Calculated properties

DFT (PBE) gives PbTiO3 [P4mm] (at 8 GPa) (remark: doubtful) an electron band mass of 0.73 mₑ.
GLLB-SC predicts that zinc-blende CdS ((111) in-plane biaxial strain of -0.75%) has a harmonic average of the effective mass of holes over crystal directions of 0.380 mₑ. In experiments on unstrained CdS (wurtzite, P63mc), the hole mass is 0.8 m_e.
DFT (PBEsol) predicts that PdSe [P6_3/mmc, hexagonal] has an ab-plane ρ × λ of 16.34 10⁻¹⁶ Ω m² and a ρλ figure of merit for c-axis transport of 8.117 10⁻¹⁶ Ω m².
DFT (PBEsol) gives gamma-TiAl [P4/mmm] (at 8 GPa) a single-crystal elastic constant C13 of 122.0 GPa, a single-crystal elastic constant C33 of 202.4 GPa, a single-crystal elastic constant C44 of 142.0 GPa, a νH of 0.278, a polycrystalline longitudinal elastic wave velocity vl of 7.799 km/s and an isotropic aggregate VS of 4.325 km/s. Experimentally, TiAl (γ, P4/mmm) at ambient pressure has a Poisson's ratio of 0.238.
DFT (PBE) predicts that hcp Li (-1.5% uniaxial deformation along [0001]) has a DOS near EF (about ±0.2 eV) of 0.486 states/eV per atom, an average Fermi velocity of 7.683 10⁵ m/s, a free-carrier plasma energy averaged over all directions of 6.580 eV, an ab-plane unscreened plasma frequency of 6.531 eV, an ωp ∥ c of 6.678 eV and an orientation-averaged ρλ product of 9.545 10⁻¹⁶ Ω m². Measurements on unstrained Li (Im-3m) find a plasma energy of 6.4 eV (by fitting optical data) and a plasma energy of 6.4 eV (Drude fit to optical data).
DFT (PBE) gives HfZrC2 [R-3m] an E_f of -0.97 eV per atom.
PET-OMAD-S (machine-learned potential) predicts that ordered HfNiSn0.25Ge0.75 [P-43m, cubic] has an isotropic aggregate VS of 2.639 km/s and a θD^el of 341.9 K.
GLLB-SC gives wurtzite ZnO (-1% uniaxial deformation along [0001]) a theoretical bandgap energy of 2.35 eV. As measured, unstrained ZnO (P63mc) has a band gap of 3.44 eV (0 K, direct).
PET-MAD-S 1.6 (machine-learned potential) predicts that ordered WGe0.5Si1.5 [P4mm, tetragonal] has an incompressibility of 191 GPa.
GW (G0W0 from PBE) gives marcasite-type FeSe2 [Pnnm, orthorhombic] (+1% uniaxial deformation along [001]) a theoretical min. direct gap of 0.876 eV.
revPBE+D3(BJ) predicts that wurtzite CdTe [P6_3mc, hexagonal] has a cell volume per atom of 34.3 Å³ per atom. When CdTe (F-43m) is measured, the volume is 34.01 Å³/atom (diffraction).
DFT (PBEsol) predicts that zinc-blende CuBr (external pressure of 2 GPa) has an incompressibility of 65 GPa. In the lab, CuBr (F-43m) shows a bulk modulus of 36.6 GPa (powder, high-pressure neutron diffraction).